Calculated properties

GFN1-xTB (tight binding) run on h-BN finished: shear modulus (VRH average) = 79.81 GPa, VRH Young's modulus = 197.9 GPa, C11 = 844.1 GPa, C12 = 240.2 GPa, C13 = 1.28 GPa, C33 = 10.75 GPa; vs measured: Young's modulus = 84 GPa (h-BN, ceramic, 298 K), C11 = 830 GPa (hexagonal, highly oriented pyrolytic), C12 = 130 GPa (hexagonal, highly oriented pyrolytic), C33 = 24.5 GPa (hexagonal layered, Brillouin scattering); BN (cubic, F-43m): shear modulus = 409 GPa (isotropic average)